Simulation summary

Nb2Co8NiTi (P3m1) | SevenNet-0 (machine-learned potential) | Hill shear modulus 45.83 GPa | Young's modulus E in the Hill approximation 127.5 GPa | C11 278.2 GPa | C12 166.4 GPa | C13 147.5 GPa | C33 271.9 GPa
TaIr7 (Fm-3m) | PET-OMat-S (machine-learned potential) | Hill shear modulus 193.5 GPa | Young's modulus E in the Hill approximation 482.5 GPa | C11 513.1 GPa | C12 219.5 GPa | C44 232.9 GPa | ν_VRH 0.247
Ga4PtRu3 (R-3m, #166) | SevenNet-l3i5 (machine-learned potential) | Hill shear modulus 24.70 GPa | Young's modulus E in the Hill approximation 71.09 GPa | C11 227.1 GPa | C12 184.8 GPa | C13 175.1 GPa | C33 227.0 GPa
Co3Ru4 (I4/mmm, #139) | PET-OMat-S (machine-learned potential) | Hill shear modulus 138.2 GPa | Young's modulus E in the Hill approximation 342.7 GPa | C11 425.2 GPa | C12 61.45 GPa | C13 172.1 GPa | C33 315.6 GPa
ZnCs2GeSe4 (P4/nbm, #125) | SevenNet-0 (machine-learned potential) | Hill shear modulus 7.31 GPa | Young's modulus E in the Hill approximation 19.43 GPa | C11 28.32 GPa | C12 12.99 GPa | C13 7.72 GPa | C33 64.27 GPa
Pt2TiTeSe5 (Cm), on the lattice of Pt2PdTeSe5 | DFT-PBEsol | Hill shear modulus 29.01 GPa | Young's modulus E in the Hill approximation 75.93 GPa | ν_VRH 0.309 | longitudinal wave velocity of the polycrystalline aggregate 3.479 km s⁻¹ | transverse wave speed cT in a polycrystalline solid 1.830 km s⁻¹ | Debye temperature from elastic constants 222.8 K
SnPb3Se2Te2 (Cmmm) | GFN1-xTB (tight binding) | Hill shear modulus 49.92 GPa | Young's modulus E in the Hill approximation 127.9 GPa | ν_VRH 0.281 | longitudinal wave velocity of the polycrystalline aggregate 4.299 km s⁻¹ | transverse wave speed cT in a polycrystalline solid 2.373 km s⁻¹ | Debye temperature from elastic constants 262.4 K
Cr2V5Ti (I4/mmm, #139) | MACE-MPA-0 (machine-learned potential) | Hill shear modulus 48.00 GPa | Young's modulus E in the Hill approximation 132.7 GPa | C11 293.6 GPa | C12 132.9 GPa | C13 134.7 GPa | C33 293.1 GPa
FeZrH (Pmma, #51) | DFT-PBEsol | Hill shear modulus 60.94 GPa | Young's modulus E in the Hill approximation 162.2 GPa | ν_VRH 0.331 | longitudinal wave velocity of the polycrystalline aggregate 5.730 km s⁻¹ | transverse wave speed cT in a polycrystalline solid 2.879 km s⁻¹ | Debye temperature from elastic constants 430.3 K
HgZnCuBSe4 (I-4, #82) | PET-OMAD-S (machine-learned potential) | Hill shear modulus 28.74 GPa | Young's modulus E in the Hill approximation 76.00 GPa | C11 100.8 GPa | C12 62.26 GPa | C13 58.23 GPa | C33 86.16 GPa
cubic caesium lead chloride (Pm-3m, #221) | DFT-PBEsol | Hill shear modulus 10.15 GPa | Young's modulus E in the Hill approximation 26.89 GPa | C11 60.09 GPa | C12 8.17 GPa | C44 4.76 GPa; vs experiment: shear modulus = 5.67 GPa (cubic perovskite, 323 K, Hill average of single-crystal constants, pulse ultrasonic elastic constants), C44 = 5.04 GPa (by ultrasound)
Bi2ScHf3As2 (P3m1, #156) | PET-OMAD-S (machine-learned potential) | Hill shear modulus 50.90 GPa | Young's modulus E in the Hill approximation 130.2 GPa | C11 138.4 GPa | C12 62.35 GPa | C13 84.27 GPa | C33 156.0 GPa
Cu2ZnTiS2Se2 (P1) | PET-OMat-S (machine-learned potential) | Hill shear modulus 19.23 GPa | Young's modulus E in the Hill approximation 52.82 GPa | ν_VRH 0.373 | longitudinal wave velocity of the polycrystalline aggregate 4.542 km s⁻¹ | transverse wave speed cT in a polycrystalline solid 2.042 km s⁻¹ | Debye temperature from elastic constants 249.3 K
Ga6AsBi5 (R3) | PET-OMAD-S (machine-learned potential) | Hill shear modulus 19.98 GPa | Young's modulus E in the Hill approximation 51.76 GPa | C11 70.51 GPa | C12 32.28 GPa | C13 22.10 GPa | C33 84.88 GPa
Cs2CuAsCl6 (Fm-3m) | DFT-r2SCAN | Hill shear modulus 10.97 GPa | Young's modulus E in the Hill approximation 29.97 GPa | C11 59.79 GPa | C12 18.28 GPa | C13 34.27 GPa
ZrCaTeO6 (P312, #149) | DFT-r2SCAN | Hill shear modulus 50.84 GPa | Young's modulus E in the Hill approximation 131.2 GPa | C11 241.8 GPa | C12 121.3 GPa | C13 55.50 GPa